Computed values

alpha-cristobalite SiO2 (P4_12_12), at 3 GPa by PET-OMat-S (machine-learned potential) (remark: without LO-TO splitting) -> highest zone-center phonon frequency 1142 cm-1; vs experimental value: SiO2 (P41212) at ambient pressure: highest zone-centre phonon 1196 cm⁻¹ (powder, infrared spectroscopy)
SrTiO3 (P4mm) by r2SCAN+SOC (remark: doubtful) -> hole mass (harmonic mean over directions) 1.157 m_e
CoNi3Si4 (Pm), +2% uniaxial strain along [010] by r2SCAN+rVV10 -> density of states within about 0.2 eV of the Fermi level 0.273 states/eV per atom
HgGaAl4Se8 (F-43m) by PET-OMat-S (machine-learned potential) (remark: without LO-TO splitting) -> highest zone-center phonon frequency 332 cm-1